Computed values

1. rock-salt CaO: GW (G0W0 from LDA) calculated minimum direct band gap 6.607 eV [measured: smallest direct gap = 6.88 eV (NaCl type, single crystal, 2 K, direct gap at X point)]
2. tetragonal La$_{2}$O$_{2}$Te (I4/mmm): PBEsol calculated minimum direct band gap 2.115 eV
3. orthorhombic AlB$_{3}$N$_{3}$P (Imm2): HSE06@PBE calculated minimum direct band gap 3.056 eV
4. monoclinic CdZnW$_{2}$O$_{8}$ (P2): PBEsol+U calculated minimum direct band gap 2.990 eV
5. trigonal MgCd$_{5}$S$_{3}$Se$_{3}$ (P3m1): PBE+D4 calculated minimum direct band gap 0.813 eV
6. trigonal ZrSn$_{4}$S$_{8}$Se$_{2}$ (P3m1): rev-vdW-DF2 calculated minimum direct band gap 0.972 eV
7. cubic BP, biaxially strained by +2.4% in the (110) plane: GW (G0W0 from PBE) calculated minimum direct band gap 3.793 eV [measured: BP (F-43m): smallest direct gap = 4.25 eV (film, photo- and electroreflectance)]
8. WMo3O12 (Pm), +2.25% shear strain between [100] and [001]: rev-vdW-DF2 calculated minimum direct band gap 2.278 eV
9. cubic WO$_{3}$ (Pm$\bar{3}$m), biaxially strained by -1% in the (110) plane: PBE0@PBE calculated minimum direct band gap 3.746 eV [measured: unstrained WO3 (P21/c): smallest direct gap = 3.5 eV (direct optical gap, photoelectrochemical)]
10. 3R-AgInO$_{2}$, (10$\bar{1}$0) plane strained biaxially by -3.6%, remaining dimensions unchanged: PBEsol calculated minimum direct band gap 1.382 eV [measured: unstrained AgInO2 (3-layer polytype, R-3m): smallest direct gap = 3.0 eV (powder, diffuse reflectance)]
11. Hf$_{4}$TiSe$_{10}$, 2D sheet: r²SCAN calculated minimum direct band gap 0.475 eV
12. orthorhombic HgZn$_{3}$S$_{2}$Se$_{2}$ (Pmm2): LDA (VWN) calculated minimum direct band gap 0.477 eV